Calculated properties

## GeS (R3m)
DFT (LDA) results
calculated largest gap near EF: 0.294 eV
calculated highest occupied to lowest unoccupied eigenvalue gap: 0.294 eV
experiment: GeS (Pnma): band gap 1.7 eV (approximate value)

## In7GaSe6S2 (P1), neutral In vacancy (site 4 of 7), 32-atom cell
HSE06+D3(BJ) results
calculated largest gap near EF: 1.228 eV
calculated highest occupied to lowest unoccupied eigenvalue gap: 0.000 eV

## In4Ga3P2As5 (R3m, no. 160)
HSEsol results
calculated largest gap near EF: 0.405 eV
calculated highest occupied to lowest unoccupied eigenvalue gap: 0.405 eV

## bismuth oxytelluride (I4/mmm, no. 139), Mn atom occupying a Bi lattice site, 1 in every 10 substituted
DFT-HSE06 results
remark: doubtful: the cell isn't fully relaxed
calculated largest gap near EF: 0.509 eV
calculated highest occupied to lowest unoccupied eigenvalue gap: 0.509 eV
net μ_spin per cell: 4 Bohr magnetons
largest atomic spin magnetic moment: 3.441 Bohr magnetons

## gamma-TaNO
HISS results
calculated largest gap near EF: 4.053 eV
calculated highest occupied to lowest unoccupied eigenvalue gap: 4.053 eV
experiment: band gap 2.03 eV (powder, optical)

## K4AuCl3 (Pm-3m), Te substituting for Cl, 1 in 12
DFT-PBEsol results
calculated largest gap near EF: 2.912 eV
calculated highest occupied to lowest unoccupied eigenvalue gap: 0.000 eV

## In5Ga3P4As4 (Cm, no. 8)
DFT-HSE06 results
calculated largest gap near EF: 1.082 eV
calculated highest occupied to lowest unoccupied eigenvalue gap: 1.082 eV

## GaSF (Pnnm), P substituting for S, 1 in 8
HSE06+D3 results
calculated largest gap near EF: 2.285 eV
calculated highest occupied to lowest unoccupied eigenvalue gap: 2.285 eV
net μ_spin per cell: 1 Bohr magnetons
largest atomic spin magnetic moment: 0.405 Bohr magnetons

## PtN2O2 (R-3m), Pd substituting for Pt, 1 in 7
CAM-B3LYP results
calculated largest gap near EF: 5.850 eV
calculated highest occupied to lowest unoccupied eigenvalue gap: 5.850 eV

## 6H-silicon carbide, Mo atom occupying a Si lattice site (site 1 of 3), doped with 4.17% molybdenum
HISS results
remark: doubtful
calculated largest gap near EF: 1.542 eV
experiment: undoped SiC (6H, P63mc): band gap 3.05 eV (298 K)

## CaMg2Al2N4 (Cm, no. 8), O atom occupying a N lattice site (site 3 of 4), doped with 3.12% oxygen
DFT-HSE06 results
calculated largest gap near EF: 3.140 eV
calculated highest occupied to lowest unoccupied eigenvalue gap: 0.000 eV

## ScInS3 (Cc, no. 9), Cl atom occupying a S lattice site (next to 2 In and 1 Sc), 1 in every 18 substituted
rVV10 results
calculated largest gap near EF: 1.243 eV
calculated highest occupied to lowest unoccupied eigenvalue gap: 0.000 eV

## HgAsP (R3m, no. 160)
HISS results
calculated largest gap near EF: 1.239 eV
calculated highest occupied to lowest unoccupied eigenvalue gap: 1.239 eV

## MgPbS2 (R-3m, no. 166), Al atom occupying a Pb lattice site, 1 in every 16 substituted
r²SCAN+rVV10 results
calculated largest gap near EF: 1.173 eV
calculated highest occupied to lowest unoccupied eigenvalue gap: 0.000 eV

## CuCNS (P63mc)
optPBE-vdW results
calculated largest gap near EF: 2.041 eV
calculated highest occupied to lowest unoccupied eigenvalue gap: 2.041 eV
experiment: band gap 3.6 eV

## WMoS3Se (P-3m1, no. 164)
HSE06+D3(BJ) results
calculated largest gap near EF: 0.904 eV
calculated highest occupied to lowest unoccupied eigenvalue gap: 0.904 eV

## MgIn2GeO6 (R3), neutral Mg vacancy, 40-atom cell
evGW@r²SCAN results
calculated largest gap near EF: 2.170 eV

## InAl2BN4 (P-42m, no. 111), Sc atom occupying an In lattice site, 1 in every 8 substituted
r²SCANh results
calculated largest gap near EF: 3.339 eV
calculated highest occupied to lowest unoccupied eigenvalue gap: 3.339 eV

## In2PAs (P3m1, no. 156), Si atom occupying a P lattice site (site 3 of 4), 1 in every 12 substituted
DFT-HSE06 results
calculated largest gap near EF: 0.691 eV
calculated highest occupied to lowest unoccupied eigenvalue gap: 0.000 eV

## cadmium ferrite (I41/amd, no. 141), neutral native O interstitial, 28-atom supercell
HISS results
calculated largest gap near EF: 3.851 eV
calculated highest occupied to lowest unoccupied eigenvalue gap: 3.851 eV
net μ_spin per cell: 0.000 Bohr magnetons
largest atomic spin magnetic moment: 4.255 Bohr magnetons
experiment: undoped CdFe2O4 (Fd-3m): band gap 2.3 eV

## Cs2Ag2TiS4 (P42/mcm, no. 132)
SCAN+rVV10 results
calculated largest gap near EF: 1.791 eV
calculated highest occupied to lowest unoccupied eigenvalue gap: 1.791 eV
experiment: optical gap 2.44 eV (at an unstated temperature, from optical measurements)

## MnCl2Br2 (P-1, no. 2), Nb atom occupying a Mn lattice site, 1 in every 6 substituted
GW (G0W0@r²SCAN) results
calculated largest gap near EF: 1.644 eV
calculated highest occupied to lowest unoccupied eigenvalue gap: 1.644 eV

## 2H-copper aluminum oxide
BLYP+U results
calculated largest gap near EF: 2.380 eV
calculated highest occupied to lowest unoccupied eigenvalue gap: 2.380 eV

## ScAl4N5 (I-4m2)
DFT-HSE06 results
calculated largest gap near EF: 3.837 eV
calculated highest occupied to lowest unoccupied eigenvalue gap: 3.837 eV
experiment: Sc0.20Al0.80N (wurtzite, P63mc): band gap 5.4 eV (film, optical absorption)